First-principles data

Crystal, Symmetry, Method, Remark, Result, measured
molybdenum dioxydichloride, "Cc, No. 9", rev-vdW-DF2, not checked against measurements; has imaginary modes, ΔHf (from solid Mo and O₂ gas and Cl₂ gas) -1.60 eV per atom, -
Ni3Al4, "Ia-3d, No. 230", optB88-vdW//rev-vdW-DF2, -, ΔHf -0.65 eV per atom, -
zirconium(IV) bromide, "P2/c, No. 13", optB88-vdW//rev-vdW-DF2, not checked against measurements; has imaginary modes, ΔHf (from solid Zr and Br₂ gas) -1.74 eV per atom, -
Cu4O3, "Fddd, No. 70", RPBE//rev-vdW-DF2, not checked against measurements; open d shells are described poorly without a U, ΔHf -0.40 eV per atom, -
Nb3B2, P4/mbm, rev-vdW-DF2, not checked against measurements, ΔHf -0.66 eV per atom, -
CrB-type nickel monoboride, -, RPBE//rev-vdW-DF2, not checked against measurements, ΔHf -0.23 eV per atom, "formation enthalpy = -46.4 kJ/mol (orthorhombic, 298 K)"
titanium disilicide, "Cmcm, No. 63", DFT-r2SCAN, -, ΔHf -0.54 eV per atom, "TiSi2 (Fddd): formation enthalpy = -170.9 kJ/mol (powder, high-temperature calorimetry)"
NiO2, R-3m, rev-vdW-DF2, not checked against measurements, ΔHf -0.80 eV per atom, -
hexagonal niobium disilicide, -, r2SCAN+rVV10//rev-vdW-DF2, -, ΔHf -0.56 eV per atom, "formation enthalpy = -161 kJ/mol (give or take 0.017, at 298 K)"
AlB2-type tantalum diboride, -, r2SCAN+rVV10//rev-vdW-DF2, not checked against measurements, ΔHf -0.69 eV per atom, "formation enthalpy = -52 kcal/mol, or -0.752 eV/atom (AlB2 type, 298 K)"
VZn3, "Pm-3m, No. 221", rev-vdW-DF2, not checked against measurements, ΔHf -0.05 eV per atom, -
CsCl-type RhZn, -, RPBE//rev-vdW-DF2, not checked against measurements, ΔHf -0.36 eV per atom, -